Computed values

| Formula | Space group | System | Theory | Remark | Highest zone-center phonon [cm-1] | experiment |
|---|---|---|---|---|---|---|
| γ-Ge3N4 | Fd-3m | - | HSE06 | without LO-TO splitting | 877 | highest zone-centre phonon = 856 cm⁻¹ (powder, Raman spectroscopy) |
| NbRh3Ga2 | P4/mmm | on the lattice of VRh3Ga2 | PBEsol | without LO-TO splitting | 266 | - |